At the r2SCAN level, SrV₂O₆ (strontium metavanadate) [Cc] (no spin) shows a volume per atom of 13.2 Å3/atom. In experiments on SrV2O6 (Pnma), the volume is 12.49 Å³/atom (diffraction).
At the r2SCAN+rVV10 level, ScOBr·H₂O [P2₁/m] shows a volume per atom of 13.7 Å3/atom.
At the r2SCAN level, BaHgPb [P3̄m1] shows a volume per atom of 35.1 Å3/atom.
According to r2SCAN, FeTe₂ (iron ditelluride) [Pa3̄] has a volume per atom of 24.7 Å3/atom. Experimentally, FeTe2 (Pnnm) has a volume of 21.44 Å³/atom (diffraction).